Computed values

Q: What does r²SCAN give for nickel disilicide [Fm3̄m]?
A: The electronic density of states near the Fermi level (within about 0.2 eV) is 0.271 states/eV per atom and the mean carrier speed at the Fermi energy is 6.653 10⁵ m/s.

Task: estimate the LDA result for Ba₂Zr₂Ni₃O₈ [I4/mmm].
Answer: electronic density of states near the Fermi level (within about 0.4 eV) 0.514 states/eV per atom

Task: estimate the PBE+D3(BJ) result for ordered Hf₀.₅Ti₀.₅S₂ [P3̄m1] (+2.4% [0001] uniaxial strain).
Answer: lowest zone-centre optic mode frequency (negative when imaginary) 14.12 cm^-1

Task: estimate the PET-MAD-S 1.6 (machine-learned potential) result for silicon(IV) oxide [Ima2] (-0.75% [100] uniaxial strain).
Answer: strain energy per atom 0.063 meV atom⁻¹ and uniaxial normal stress (compression negative) -0.131 GPa

Task: estimate the r2SCAN0 result for BaMgTi2O6 [R3m].
Answer: calculated energy gap 5.09 eV

Q: What does rev-vdW-DF2 give for tungstenite (tungsten(IV) sulfide) [P6₃/mmc]?
A: The elastic constant C33 is 48.29 GPa, the elastic constant C44 is 16.44 GPa and the Poisson's ratio (Hill) is 0.206.

Q: What does PW91 give for IrS2 [Pa-3]?
A: The V/N is 15.8 Å^3/atom.
As measured, IrS2 (Pnma) has a volume of 16.54 Å³/atom (diffraction).

Q: What does PET-MAD-S 1.6 (machine-learned potential) give for SnSi6C7 [R3m]?
A: The B_0 is 197 GPa.